Simulation summary

BiTaO$_4$ (Pbcn, no. 60)
functional: r2SCAN meta-GGA
volume: 14.2 Å^3/atom
experimental value: BiTaO4 (Pnna): volume 13.72 Å³/atom (diffraction)

WIr (P2/m, no. 10)
functional: DFT (PBEsol)
compression modulus: 349 GPa

SrAs$_2$O$_6$ (P6$_3$/mcm, no. 193)
functional: HSE06 hybrid DFT
calculated min. direct gap: 5.83 eV
calculated SOC-corrected band gap: 5.57 eV

ZrSm2PbO7 (P-4m2)
functional: HSE06 hybrid DFT
remark: 4f levels left out
calculated band gap E$_g$: 3.09 eV

YPt$_3$Cu$_6$Au$_3$ (Imm2, no. 44)
functional: DFT-LDA
crystallographic density D$_x$: 14.82 g/cm3
density of states at the Fermi level: 0.34 per eV per atom

Ca$_5$Y$_2$O$_8$ (C2/m, no. 12), (20$\bar{1}$) surface plane
functional: r2SCAN meta-GGA
surface energy σ: 0.80 J m⁻²

ordered Mg$_{0.75}$Hg$_{0.25}$Se (P$\bar{4}$3m, no. 215)
functional: r2SCAN+rVV10
heat of formation: -1.14 eV per atom

Ba3Si2O7 (R-3c)
functional: r2SCAN meta-GGA
compression modulus: 50 GPa